K4H2ClBr (P2/m), -3% biaxial strain in the (001) plane by PET-OMat-S (machine-learned potential) => mean atomic volume 28.3 Å³ per atom
K2PbZrTe4 (P2/m) by HSE06 => mean atomic volume 35.5 Å³ per atom
InAl3P3As (Pm) by r2SCAN+SOC => mean atomic volume 22.3 Å³ per atom
Rb2MnF4 (I4/mmm) by rMS-RPBEl (remark: not the ground state) => mean atomic volume 19.6 Å³ per atom
CuAgGa4As2S4 (C222) by HSE06 => mean atomic volume 21.2 Å³ per atom
La3Au3Sb2AsH3 (R3) by PET-MAD-S 1.6 (machine-learned potential) => mean atomic volume 20.2 Å³ per atom
Y5Ge (C2/m) by PET-OMat-S (machine-learned potential) (remark: doubtful) => mean atomic volume 30.4 Å³ per atom
ScCuMnGe2 (I-4m2) by LDA => mean atomic volume 14.9 Å³ per atom
CsCl-type RhIn, under biaxial strain of -1% in the (001) plane by r2SCAN+rVV10 => mean atomic volume 16.4 Å³ per atom; vs experiment: unstrained RhIn (Pm-3m): volume 16.32 Å³/atom (diffraction)
Ba2Au2In (Immm) by OFR2 => mean atomic volume 29.6 Å³ per atom
bct silicon (I4/mmm), under uniaxial strain of +1.5% in the [001] direction by spline MEAM (force field) => mean atomic volume 20.9 Å³ per atom; vs experiment: unstrained Si (Fd-3m): volume 20.02 Å³/atom (diffraction)
Ga2STe2 (Imm2), at 6 GPa by LDA => mean atomic volume 23.8 Å³ per atom
GdSc5TeO12 (P1) by r2SCAN => mean atomic volume 11.9 Å³ per atom
BaAu2Ga2 (I4/mmm) by PBEsol => mean atomic volume 22.4 Å³ per atom
YPdAlSi2 (I-4m2) by BEEF-vdW => mean atomic volume 17.2 Å³ per atom
TiOsIrIn (F-43m) by mBEEF => mean atomic volume 15.3 Å³ per atom
NbRuIrCo (Pmmm), at 4.5 GPa by HISS => mean atomic volume 13.2 Å³ per atom
vanadium diselenide (P6_3mc) by HSE06+D3(BJ) => mean atomic volume 19.3 Å³ per atom
La2NiZnB (P4/mmm) by optB86b-vdW => mean atomic volume 22.1 Å³ per atom
β-TaNO, under biaxial strain of +2% in the (001) plane by vdW-DF2 => mean atomic volume 11.8 Å³ per atom; vs experiment: unstrained TaNO (P21/c): volume 10.76 Å³/atom (diffraction)
Ge3Si11 (I-4m2) by r2SCAN => mean atomic volume 20.6 Å³ per atom
Mg6NiPtPd4 (I4/mmm), under uniaxial strain of +1.6% in the [001] direction by MACE-MPA-0 (machine-learned potential) (remark: doubtful: it relaxed to a cell whose proportions differ from the given one's by over 8%) => mean atomic volume 15.8 Å³ per atom
HfWS2Te2 (P3m1) by r2SCAN+rVV10 => mean atomic volume 23.7 Å³ per atom
Ac2Lu2Te5S (Cm), under biaxial strain of -1.6% in the (010) plane by HSE06 => mean atomic volume 32.2 Å³ per atom
Fe6SiGe2 (P-62m) by MACE-MPA-0 (machine-learned potential) => mean atomic volume 12.1 Å³ per atom
Zn3S2Te (I-4m2) by PBEsol => mean atomic volume 21.9 Å³ per atom
Mg2ZnCdPt2O8 (Imm2), under uniaxial strain of -1% in the [010] direction by PBEsol => mean atomic volume 11.5 Å³ per atom
V6Cr3Mo (Amm2) by PBEsol => mean atomic volume 12.5 Å³ per atom
K2Li4LaAcAs4 (C2/m) by PET-MAD-S 1.6 (machine-learned potential) => mean atomic volume 25.2 Å³ per atom
LaHfPd2 (P4/mmm) by r2SCAN+SOC => mean atomic volume 21.2 Å³ per atom
Bi2Sc2AlN5 (R3m) by HSE06 => mean atomic volume 12.7 Å³ per atom
Sc2InAlN4 (R-3m), under biaxial strain of -1.5% in the (0001) plane by PET-OMAD-S (machine-learned potential) => mean atomic volume 10.5 Å³ per atom